First-principles data

Crystal  Space group  System  Method  Remark  Result  observed
BaCrO$_4$ (barium chromate)  I4$_1$/amd  -  HSE12  -  theoretical band gap 4.5 eV  BaCrO4 (Pnma): band gap = 2.63 eV (powder, UV-visible diffuse reflectance)
K$_2$W$_2$O$_7$ (potassium ditungstate)  P2$_1$/c  -  MACE-MPA-0 (machine-learned potential)  doubtful  mean atomic volume 16 Å3/atom  volume = 14.36 Å³/atom (diffraction)
LiInF$_3$  P$\bar{1}$  -  EV93  -  electron band mass 0.90 m_e  -
RbMgBi  P4/nmm  Te substituting for Bi, 1 in 8  DFT (r2SCAN)  -  theoretical largest gap near E$_F$ 0.884 eV; theoretical HOMO-LUMO energy gap ΔE$_{HL}$ 0.000 eV  -
Ga4NPAs2  P-4m2  Si substituting for As, 1 in 8  hybrid DFT (HSE06)  -  theoretical HOMO-LUMO energy gap ΔE$_{HL}$ 0.000 eV  -
BaCoTe2O8(100) surface  C2/m, no. 12  film 8.5 angstroms in thickness  HISS  doubtful: it includes the strain energy of another functional's geometry  surface energy σ 1.0 J m-2  -
ScCuOS  P4/nmm  (100) surface plane, film thickness 14.4 Å  hybrid DFT (HSE06)  -  average nearest-neighbor distance 2.139 angstrom; film thickness measured between the outermost atomic centers 13.22 angstrom; minimum distance between any two atoms 1.963 angstrom  -
Fe$_2$NiAl$_3$  P4/mmm  point defect $\mathrm{Ga_{Al}}$ (next to 6 Al, 4 Fe and 4 Ni), 1 in every 12 substituted  PBEsol+DMFT  -  largest paramagnetic-state d-shell local moment at long times 0.468 μB; maximum short-time (τ = 0) d-shell moment 1.688 μB  -
WCo$_3$Al$_2$  P4/mmm  (101) surface plane, film thickness 7.9 Å  optB88-vdW  -  WF 4.1 eV  -
Mn$_3$Ru$_3$ZnP$_4$  P$\bar{6}$m2  point defect $\mathrm{Se_{P}}$ (9-fold site), 1 in every 12 substituted  HSE12s  -  net magnetic moment of the simulation cell (spin only) 37.38 μB; highest spin moment of any atom 4.098 μB  -
TaTe$_4$Cl  C2/c  -  r²SCANh  -  theoretical band gap 0.6 eV  -
Fe$_5$Ge  P$\bar{3}$m1  (11$\bar{2}$0) surface plane, film thickness 8.0 Å  SevenNet-0 (machine-learned potential)  -  surface energy σ 1.5 J m-2  -
KLi3Ta4O12  Im-3  W substituting for Ta, 1 in 8  DFT-PBEsol  -  theoretical largest gap near E$_F$ 2.586 eV; theoretical HOMO-LUMO energy gap ΔE$_{HL}$ 0.000 eV  -
TiMo$_2$Al$_2$  -  (100)-oriented film, approximately 10 Å thick, indexed in the ordered unit cell, with Ge on the outermost Al sites  hybrid DFT (HSE06)  -  electronic density of states near the Fermi level (within about 0.2 eV) 0.466 states/eV per atom  -
ScSeCl  -  point defect $\mathrm{V_{Se}}^{0}$ in a sheet, 36 atoms per supercell  hybrid DFT (HSE06)  doubtful  net magnetic moment of the simulation cell (spin only) 0.000 μB  -
Ba$_4$SrSn$_3$O$_{12}$  Im$\bar{3}$m  point defect $\mathrm{Sn_{i}}^{0}$, relative to the pure elements, supercell of 40 atoms  MS1  doubtful: it includes the strain energy of another functional's geometry  ΔE$_f$ -1.8 eV  -